crystal  symmetry  theory  volume [Å³/atom]  experiment
Ir2ZrAl  P63/mmc  DFT-PBE  16.9  -
LaNiC2  Amm2  DFT (r2SCAN)  13.9  -
Cs2NaBiI6  I4/m  r2SCAN+rVV10  44.9  -
Fe3Cr2O6  P-1  r2SCAN+U  10.4  -
C3H3S2I  P-1  HSE06+D3  16.6  -
trigonal CdThBr6 (cadmium thorium bromide)  #163  DFT (r2SCAN)  36.7  -
trigonal cesium bismuth bromide  #164  DFT-PBE  42.1  volume 38.79 Å³/atom (diffraction)
monoclinic C2N4TeS  #7  r2SCAN+D4  16.8  -